crystal & space group & case & theory & volume [Å³ per atom] & experiment \\
\hline
Sr2SnO4 & Pbam & - & rigid-ion Morse (force field) & 15.1 & - \\
LiTcF6 & Fm-3m & - & PBEsol & 14.6 & - \\
phi-AgIn$_{2}$ & I4/mcm, tetragonal & biaxial ε$_{∥}$ = -4.5%, (110) plane & r2SCAN & 21.6 & unstrained AgIn2 (I4/mcm): volume = 22.17 Å³/atom (diffraction) \\
Nb$_{2}$Ta & C2/m, monoclinic & - & r2SCAN & 18.0 & - \\
Mg$_{2}$Cd$_{4}$ZnTe$_{7}$ & R3m, rhombohedral & - & PBEsol & 33.0 & - \\
Sr$_{2}$ThS$_{4}$ & Cmmm, orthorhombic & - & r2SCAN & 31.3 & - \\
I & P2/c, monoclinic & biaxial ε$_{∥}$ = +1%, (001) plane & rVV10 & 42.6 & unstrained I (Cmce): volume = 42.63 Å³/atom (diffraction) \\
FeAl & Imma, orthorhombic & - & AM05 & 12.2 & FeAl (Pm-3m): volume = 12.32 Å³/atom (diffraction) \\
In$_{2}$Ga$_{2}$Se$_{3}$S & Pm, monoclinic & - & r2SCAN+SOC & 30.3 & - \\
ordered Hf$_{1.5}$Ti$_{0.5}$Pd & P4mm, tetragonal & biaxial ε$_{∥}$ = -2.4%, (001) plane & HSE06 & 18.4 & - \\
MoAl & Cmcm, orthorhombic & - & PET-MAD-S 1.6 (machine-learned potential) & 15.1 & - \\
CoGe & Pnma, orthorhombic & biaxial ε$_{∥}$ = -2%, (010) plane & PBEsol & 12.7 & - \\
La$_{2}$SSeH$_{2}$ & P-3m1, trigonal & - & PBEsol & 18.1 & - \\
K$_{3}$MgCuBiO$_{6}$ & C2, monoclinic & - & r2SCAN & 13.6 & - \\
TaNb$_{2}$C$_{3}$ & P4/nmm, tetragonal & - & r2SCAN & 11.2 & - \\
NiAs-type IrSn & - & biaxial ε$_{∥}$ = +0.5%, (11-20) plane & HSE06 & 19.3 & unstrained IrSn (P63/mmc): volume = 19.05 Å³/atom (diffraction) \\
ordered MgSe$_{0.2}$Te$_{0.8}$ & I-4m2, tetragonal & biaxial ε$_{∥}$ = -2%, (001) plane & SCAN & 31.5 & - \\
Zr$_{3}$CN$_{2}$ & Cm, monoclinic & - & BLYP & 13.3 & - \\
Cs$_{2}$MoO$_{2}$S$_{2}$ & C2/c, monoclinic & biaxial ε$_{∥}$ = -2.4%, (001) plane & r2SCAN & 28.2 & - \\
CoPdSn2 & P-3m1 & - & LDA & 17.5 & - \\
Ba$_{2}$C$_{3}$ & Pnnm, orthorhombic & - & r2SCAN & 23.4 & - \\
Ba$_{2}$Ag$_{2}$IBr$_{5}$ & Cm, monoclinic & - & r2SCAN & 35.5 & - \\
Sn$_{2}$TiS$_{2}$Se$_{4}$ & P3m1, trigonal & - & r2SCAN+rVV10 & 24.0 & - \\
Ti$_{2}$TaBi & P4/mmm, tetragonal & - & TM & 18.5 & - \\